We ran SevenNet-0+D3(BJ) (machine-learned potential) on C5H8N4O4 in Cc, No. 9 (at 6 GPa) (remark: doubtful: it relaxed to a cell whose proportions differ from the given one's by over 8%) and found that its average volume per atom is 7.6 Å³ per atom. In experiments on C5H8N4O4 (Cc) at ambient pressure, the volume is 9.37 Å³/atom (100 K, diffraction).
When Ti7Te in Fm-3m, No. 225 (at 6 GPa) is calculated with PBEsol, the average volume per atom is 16.0 Å³ per atom.
We ran SevenNet-l3i5+D3(BJ) (machine-learned potential) on Cd2HgZnS4 in Pm, No. 6 and found that its average volume per atom is 23.9 Å³ per atom.
When TaSn3SSe7 in P3m1, No. 156 (-0.5% biaxial strain in the (0001) plane) is calculated with HSE06+D3(BJ), the average volume per atom is 23.0 Å³ per atom.